With r2SCAN+D4, we obtain for gallium antimonide (-2% biaxial strain in the (001) plane) a volume of 28 Å³/atom.
With r2SCAN+D3(BJ), we obtain for SrHfV2O8 (P-3m1) a volume of 15 Å³/atom.
Calculations on orthorhombic ordered Mg0.75Hg0.25S0.25Se0.75 (Amm2, no. 38) with DFT (PBEsol) yield a volume of 26 Å³/atom.
With DFT (r2SCAN), we obtain for Ag2CdPbS2Se2 (Fmm2) a volume of 27 Å³/atom.
With MACE-MPA-0 (machine-learned potential), we obtain for triclinic CuO6Y3 (P-1, no. 2) a volume of 13 Å³/atom.
With hybrid DFT (HSE06), we obtain for trigonal HfMoZr (P3m1, no. 156) a volume of 20 Å³/atom.
Calculations on Ti3Mo3Al2 (Pmm2) with MACE-MPA-0 (machine-learned potential) yield a volume of 16 Å³/atom.
With DFT (PBEsol), we obtain for orthorhombic ordered Ti2BiSb2.5As0.5 (Amm2, no. 38) a volume of 21 Å³/atom.
Calculations on orthorhombic indium oxide (Pbcn, no. 60) (-1.5% biaxial strain in the (010) plane) with hybrid DFT (HSE06) yield a volume of 12 Å³/atom. Experiment gives unstrained In2O3 (R-3c) a volume of 12.61 Å³/atom (diffraction).
Calculations on CsKAg2Te2 (P-3m1) with TM yield a volume of 33 Å³/atom.
With DFT (PBEsol), we obtain for Sr2Sc3InO8 (Cm) (+0.75% biaxial strain in the (100) plane) a volume of 13 Å³/atom.
With SCAN, we obtain for Ti3AlC (Pm-3m) (+0.75% uniaxial strain along [110]) a volume of 14 Å³/atom.
With DFT (r2SCAN), we obtain for tetragonal AgGaHg2S4 (I-42m, no. 121) (-1% biaxial strain in the (001) plane) a volume of 24 Å³/atom.
With PET-OMAD-S (machine-learned potential), we obtain for monoclinic As3Ga5In2P4 (Cm, no. 8) a volume of 23 Å³/atom.
With DFT (r2SCAN), we obtain for rhombohedral Co2ILiO6 (R3, no. 146) a volume of 10 Å³/atom.
Calculations on tetragonal Pb4Se2Te3Zn (I-4m2, no. 119) with DFT (r2SCAN) yield a volume of 40 Å³/atom.
Calculations on NiB (Cmcm) with DFT (LDA) yield a volume of 8 Å³/atom. Experimentally, it has a volume of 8.02 Å³/atom (diffraction).
With LC-ωPBE, we obtain for rhombohedral Ca2GaIO6 (R3, no. 146) a volume of 15 Å³/atom.
With DFT (PBEsol), we obtain for tetragonal AgCuHf (P4/nmm, no. 129) a volume of 16 Å³/atom.
Calculations on La3SeS2 (P-3m1) with GAM yield a volume of 28 Å³/atom.
Calculations on cubic Cu2LaY (Fm-3m, no. 225) with PET-OMat-S (machine-learned potential) yield a volume of 23 Å³/atom.
With DFT (LDA), we obtain for SnSi4C (Imm2) (at 4 GPa) a volume of 17 Å³/atom.
With hybrid DFT (HSE06), we obtain for tetragonal AlGd3O (P-4m2, no. 115) a volume of 22 Å³/atom.
With MS-B86bl, we obtain for Ti2NbC2Si (P-6m2) a volume of 12 Å³/atom.